Simulation summary

Within rVV10, monoclinic rhenium oxytetrafluoride (C2/c) is found to have a volume per atom of 14.3 Å3/atom. As measured, it has a volume of 14.83 Å³/atom (diffraction).